DFT results

Experiment gives Bi2Te2Se (R-3m) a band gap of 0.29 eV (maximum of Bi2Te3-Bi2Se3 solid solutions, near this composition). tetradymite-type Bi2Te2Se in R-3m was studied in HSE06, where its theoretical smallest direct band-gap energy Eg,dir equals 0.71 eV.
Measurements on WO3 (P21/c) find a smallest direct gap of 3.5 eV (direct optical gap, photoelectrochemical). WO3 in I23 was studied in HSE06, where its theoretical smallest direct band-gap energy Eg,dir equals 3.04 eV.
Within HSE06, tetragonal Rb2PtCl4F2 in I4/mmm is found to have a theoretical smallest direct band-gap energy Eg,dir of 3.22 eV.
trigonal RbMnIO6 in P312 was studied in HSE06, where its theoretical smallest direct band-gap energy Eg,dir equals 4.15 eV.
Within HSE06, orthorhombic La2AgInSe3S2 in Cmc21 is found to have a theoretical smallest direct band-gap energy Eg,dir of 0.99 eV.
Within HSE06, elpasolite Rb2NaYF6 in Fm-3m is found to have a theoretical smallest direct band-gap energy Eg,dir of 8.70 eV, a density of 3.72 g/cc and an energy above the convex hull of competing phases of -3 meV/atom.
Experimentally, BaO (NaCl type, Fm-3m) has a smallest direct gap of 3.98 eV (single crystal, 2 K, direct gap at X point). Within r2SCAN, hexagonal barium oxide in P63/mmc is found to have a theoretical smallest direct band-gap energy Eg,dir of 2.53 eV.
Within HSE06, hexagonal rubidium calcium bismuth fluoride RbCaBiF6 in P-6 is found to have a theoretical smallest direct band-gap energy Eg,dir of 7.10 eV.
BaCoMnOS2 in P21/m was studied in HSE06, where its theoretical smallest direct band-gap energy Eg,dir equals 3.39 eV.
rhombohedral rubidium potassium arsenide Rb2KAs7 in R3 was studied in HSEsol, where its theoretical smallest direct band-gap energy Eg,dir equals 2.14 eV and its density equals 3.31 g/cc.
Pb2MgTeO6 in R-3 was studied in r2SCAN, where its theoretical smallest direct band-gap energy Eg,dir equals 3.59 eV.
Experiment gives TlSbSe2 (monoclinic, P21) a band gap of 0.82 eV (single crystal). Within HSE06, monoclinic TlSbSe2 in Pm is found to have a theoretical smallest direct band-gap energy Eg,dir of 0.84 eV.
Within HSE06, cubic rubidium gold iodide RbAuI2 in Pa-3 is found to have a theoretical smallest direct band-gap energy Eg,dir of 4.34 eV.
monoclinic (N2O4)(Cl2) in P21/c was studied in r²SCAN+D4, where its theoretical smallest direct band-gap energy Eg,dir equals 2.34 eV.
Within HSEsol, Cs4RbBr5 in R-3m is found to have a theoretical smallest direct band-gap energy Eg,dir of 5.43 eV, a density of 3.72 g/cc and an energy above the convex hull of competing phases of 2 meV/atom.
CsTlCl3 in Fm-3m was studied in HSE06, where its theoretical smallest direct band-gap energy Eg,dir equals 2.16 eV.
Within r²SCAN+U, monoclinic bismuth cobalt iron oxide Bi2CoFeO6 in Cm is found to have a theoretical smallest direct band-gap energy Eg,dir of 2.17 eV.
Within HSEsol, hexagonal Sr3AsS2 in P-62m is found to have a theoretical smallest direct band-gap energy Eg,dir of 1.36 eV, a density of 3.98 g/cc and an energy above the convex hull of competing phases of 131 meV/atom.
La2Ta2N5F in Cm was studied in r²SCANh, where its theoretical smallest direct band-gap energy Eg,dir equals 2.10 eV, its density equals 8.93 g/cc and its energy above the convex hull of competing phases equals -23 meV/atom.
LiLuO2 in Pnma was studied in HSE06, where its theoretical smallest direct band-gap energy Eg,dir equals 6.12 eV.
Within HSE06, LiBeBO3 in P63/m is found to have a theoretical smallest direct band-gap energy Eg,dir of 7.12 eV.
As measured, PbS (Fm-3m) has a smallest direct gap of 0.41 eV (rocksalt, 300 K). galena (lead(II) sulfide) was studied in HSE06, where its theoretical smallest direct band-gap energy Eg,dir equals 0.87 eV.
Within HSE06, monoclinic barium lead titanium oxide BaPbTiO4 in P21 is found to have a theoretical smallest direct band-gap energy Eg,dir of 4.36 eV.
Within r2SCAN, Co6Ga2Se7S2 in Cm is found to have a theoretical smallest direct band-gap energy Eg,dir of 0.91 eV.
Within HSEsol, orthorhombic rubidium gold selenide RbAuSe2 in Pmmm is found to have a theoretical smallest direct band-gap energy Eg,dir of 1.51 eV, a theoretical band gap in the presence of spin-orbit coupling of 0.55 eV, a density of 5.84 g/cc and an energy above the convex hull of competing phases of 36 meV/atom.
Within r2SCAN, trigonal CuSi2P3 in P31 is found to have a theoretical smallest direct band-gap energy Eg,dir of 0.66 eV.
monoclinic gadolinium zirconium fluoride GdZrF7 in P21 was studied in r2SCAN, where its theoretical smallest direct band-gap energy Eg,dir equals 6.49 eV.
monoclinic strontium lutetium oxide in P2/m was studied in HSE06, where its theoretical smallest direct band-gap energy Eg,dir equals 4.50 eV.
Within r²SCAN+rVV10, rhombohedral calcium stannate in R-3 is found to have a theoretical smallest direct band-gap energy Eg,dir of 4.10 eV.
rhombohedral thallium vanadium oxide Tl8V2O9 in R-3m was studied in HSE06, where its theoretical smallest direct band-gap energy Eg,dir equals 2.26 eV.
tetragonal beryllium arsenide in P42/nmc was studied in HSE06, where its theoretical smallest direct band-gap energy Eg,dir equals 1.18 eV.
Experimentally, BaHfN2 (P4/nmm) has a smallest direct gap of 2.18 eV (298 K, diffuse reflectance). Within r²SCANh, tetragonal barium hafnium nitride BaHfN2 in P4/nmm is found to have a theoretical smallest direct band-gap energy Eg,dir of 2.35 eV, a density of 7.99 g/cc and an energy above the convex hull of competing phases of -118 meV/atom.